Calculated properties

Formula; Symmetry; Case; Method; Remark; Net magnetic moment [μB/atom]; lab value
L10 NiFe; #123; pressurized to 10 GPa; DFT-PBE; -; 1.6; Fe0.5Ni0.5 (alloy, Fm-3m) at ambient pressure: saturation moment per atom 1.69 μB (experimental value quoted from Swartzendruber et al.)
orthorhombic Mo₃Fe₃Sn₂; #38; +2.4% [001] uniaxial strain, lateral dimensions fixed; DFT-PBEsol; -; 0.9; -
cubic CoNiCuIn; #216; using the CoNiCuAl cell parameters; RPBE; -; 0.2; -
monoclinic MgMnO₂; #12; -; r2SCAN+rVV10; -; 0.0; -
L12 MnPt₃; #221; ferromagnetic configuration; DFT-PBE; -; 1.1; MnPt3 (Pm-3m): saturation moment per atom 1.01 μB
trigonal ReTe₂; #164; -; DFT (LDA); -; 0.3; -
rhombohedral La₂CoNiSe₆; #148; +1.5% shear, axes [11̄00] and [0001]; DFT-PBE; -; 0.1; -
monoclinic Li₃Ga₃VO₈; #12; -; PBE+U; -; 0.1; -
tetragonal RuFe₂Pt; #123; -0.5% biaxial strain parallel to (001); optB88-vdW; -; 0.0; -
CrFeAs2; P-3m1; -; optB88-vdW; -; 0.6; -
hexagonal VMoSe₄; #187; pressurized to 6 GPa; DFT (LDA); -; 0.0; -
monoclinic HgCrV₃O₁₀; #12; -; PBE+U; -; 0.1; -
hexagonal ReFeAs; #189; -; AM05; -; 0.1; -
NiCu; P-6m2; -; PW91; doubtful; 0.1; -
tetragonal MnFePd₃Ni₃; #115; uniaxial [110] strain of -0.5%; DFT-PBE; -; 1.2; -
μ-Mo₆Co₇; -; -0.8% biaxial strain parallel to (0001); WC; -; 0.1; -
hexagonal Ba₂CuS₃; #174; -; PBEsol+D3(BJ); -; 0.1; -
rhombohedral Sr₂LaRuO₆; #148; biaxially strained by +3% in the (112̄0) plane, cell otherwise fixed; PBE0@PBE; -; 0.3; -
rhombohedral MnGeSe₃; #146; -; DFT-r2SCAN; not the ground state; 0.0; -
tetragonal FePdPt₂; #139; -; DFT (LDA); -; 0.9; -
tetragonal VRh₂Sn; #139; -; DFT-r2SCAN; -; 0.5; -
Fe4Cu13Si4; F-43m; -; DFT-PBE; -; 0.3; -
VNbC2; P-6m2; -; SCAN; -; 0.3; -
tetragonal Cu₂HfVO₄; #123; pressurized to 4 GPa; DFT-PBEsol; -; 0.3; -
NdAu2Sn2; I4/mmm; -; rSCAN; -; 0.7; -
hexagonal Co₃Zn₂O₈; #186; -1% biaxial strain parallel to (0001); DFT-PBEsol; -; 0.2; -
MnCoNi6; Pmm2; -; AM05; -; 1.1; -
tetragonal SrRuO₃; #140; -; DFT-PBE; -; 0.4; SrRuO3 (orthorhombic distorted perovskite (GdFeO3 type), Pnma): saturation moment per atom 0.28 μB (high-field magnetization)
L12 Fe3Pt; Pm-3m; +2.4% biaxial strain in the (001) plane; DFT-r2SCAN; -; 2.3; unstrained Fe3Pt (Cu3Au (L1_2) type, ordered, Pm-3m): saturation moment per atom 2.2 μB (extrapolated to 0 K, magnetization)
orthorhombic CoAg₂Cu; #25; +3% biaxial strain parallel to (001); WC; -; 0.4; -
tetragonal SrCaFe₂O₆; #123; -; DFT (LDA); -; 0.7; -
Rb2Na4Fe2O5; P42/mnm; -; PBE+U; -; 0.0; -